DFT results

Task: estimate the PBE+U result for lithium chromium oxide (Li3Cr4O8) [R-3m].
Answer: maximum site-projected spin moment 2.950 μB

Q: What does PBE+U give for GdNiGeSi2 [P2/m]?
A: The maximum site-projected spin moment is 6.900 μB.

Q: What does PBE0 give for copper aluminum chromium sulfide (CuAlCr4S8) [F-43m] (biaxially strained by +0.75% in the (001) plane)?
A: The maximum site-projected spin moment is 2.832 μB.
When unstrained CuAlCr4S8 (F-43m) is measured, the ordered moment is 2.2 μB (for Cr, 2 K, powder neutron diffraction).

Q: What does PBE give for vanadium chromium oxide (VCr2O6) [P42/mnm]?
A: The maximum site-projected spin moment is 2.153 μB.

Task: estimate the PBE result for MnNbO4 [Cmmm] (remark: not the ground state).
Answer: maximum site-projected spin moment 3.371 μB

Task: estimate the PBE+U result for potassium sodium nickel oxide (K2NaNi2O4) [C2/c].
Answer: maximum site-projected spin moment 1.730 μB

Task: estimate the PBEsol result for intermetallic K4PtNi [R-3m].
Answer: maximum site-projected spin moment 0.120 μB

Task: estimate the rVV10+U result for Mn2OSe [P-4m2] (biaxially strained by +2% in the (001) plane).
Answer: maximum site-projected spin moment 4.340 μB

Task: estimate the HSEsol result for CuV2S4 [Fd-3m] (at 6 GPa).
Answer: maximum site-projected spin moment 1.529 μB

Task: estimate the PBE+U result for sodium vanadium fluoride (Na3VF7) [P4/mbm].
Answer: maximum site-projected spin moment 0.980 μB

Q: What does PBE give for MnTiO3 [R3c] (-3% biaxial strain in the (0001) plane)?
A: The maximum site-projected spin moment is 4.140 μB, the strain energy is 18.74 meV/atom and the mean in-plane normal stress in the tension-positive convention is -9.016 GPa.
Measurements on unstrained MnTiO3 (R3c) find an ordered moment of 3.9 μB (for Mn, 2 K, neutron diffraction).

Q: What does PBE+U give for La2NiVO6 [P21/c]?
A: The maximum site-projected spin moment is 1.770 μB.